Task: estimate the r²SCAN result for C2CaO6Sn in No. 14.
Answer: cell volume per atom 12.7 A^3/atom

Task: estimate the r²SCAN result for ordered Ga1.5Al0.5O3 in No. 15.
Answer: calculated direct gap E_g^dir 3.47 eV
Experimentally, Ga1.5Al0.5O3 (alloy, monoclinic beta, C2/m) has a band gap of 5.15 eV (film, XPS energy loss onset).